Computed values

Task: estimate the HSE06+D3(BJ) result for silicon(IV) selenide (P-3m1, #164).
Answer: calculated minimum direct band gap 1.978 eV and relative total energy (I-42d phase taken as zero) 50.92 meV per atom

Task: estimate the hybrid DFT (HSE06) result for CsCu2P (I41/amd) (at 0.5 GPa).
Answer: calculated minimum direct band gap 2.015 eV

Q: What does DFT (PBEsol) give for rutile MgF2 (P42/mnm) (-2% biaxial strain in the (001) plane)?
A: The calculated minimum direct band gap is 7.050 eV.
In the lab, unstrained MgF2 (P42/mnm) shows a band gap of 12.0 eV.

Task: estimate the GW (G0W0@r²SCAN) result for the lithium bismuth antimonide Li9BiSb2 (Immm, #71) (-0.75% biaxial strain parallel to (001)).
Answer: calculated minimum direct band gap 1.305 eV

Task: estimate the r²SCANh result for BaSi7P10 (P1, #1).
Answer: calculated minimum direct band gap 1.585 eV

Q: What does vdW-DF give for Pb4CdS3Se2 (R3m, #160)?
A: The calculated minimum direct band gap is 0.754 eV.

Q: What does GW (G0W0@r²SCAN) give for pyrite-type tin(IV) oxide (+2.25% shear deformation between [110] and [001])?
A: The calculated minimum direct band gap is 2.677 eV.
Experiment gives SnO2 (P42/mnm) a band gap of 3.5 eV (n-type electrode).

Task: estimate the hybrid DFT (HSE06) result for yttrium vanadate (I41/amd, #141) (+2% biaxial strain parallel to (100)).
Answer: calculated minimum direct band gap 4.498 eV, direction-averaged hole mass m_h (harmonic mean) 4.166 mₑ, strain energy 9.850 meV per atom and mean in-plane stress σ_∥ (positive = tensile) 5.905 GPa
When YVO4 (I41/amd) is measured, the optical gap is 3.78 eV (at an unstated temperature, by optical absorption, on a single crystal).